First-principles data

Calculations on CuHg3Co4S8 (R-3m) with PET-OMat-S (machine-learned potential) yield a volume of 18.1 Å³/atom.
With HSEsol, we obtain for ordered Cd0.5Zn0.5GeAs2 (I-4) a volume of 23.3 Å³/atom.
With r2SCAN meta-GGA, we obtain for MoNi3P3W2 (Amm2) a volume of 12.1 Å³/atom.
Calculations on Ni2PdPtSi4 (Pm) with DFT-LDA yield a volume of 13.1 Å³/atom.
Calculations on AlGaGeMgN4 (Ima2) with DFT (PBEsol) yield a volume of 11.4 Å³/atom.
As measured, GaNi2Ta (Fm-3m) has a volume of 13.05 Å³/atom (diffraction). With r2SCAN+rVV10, we obtain for L21 GaNi2Ta a volume of 12.9 Å³/atom.
In experiments on HfMn2 (P63/mmc), the volume is 14.79 Å³/atom (diffraction). Calculations on HfMn2 (P6_3/mmc) with DFT (PBEsol) yield a volume of 13.5 Å³/atom.
With rigid-ion Morse (force field), we obtain for Ba3O6Sc2 (I4/mmm) a volume of 16.9 Å³/atom.
As measured, Na3SbS4 (P-421c) has a volume of 23.39 Å³/atom (diffraction). Calculations on t-sodium thioantimonate with HSE06 hybrid DFT yield a volume of 23.7 Å³/atom.
With r2SCAN+D3(BJ), we obtain for NbW2S5Te (Cm) a volume of 19.7 Å³/atom.
With r2SCAN+D3(BJ)-ATM, we obtain for ordered Hf1.5Zr0.5Pt2GaBi (C2) a volume of 20.9 Å³/atom.
With PET-OMat-S (machine-learned potential), we obtain for CoFe6Pt (P4/mmm) a volume of 12.3 Å³/atom.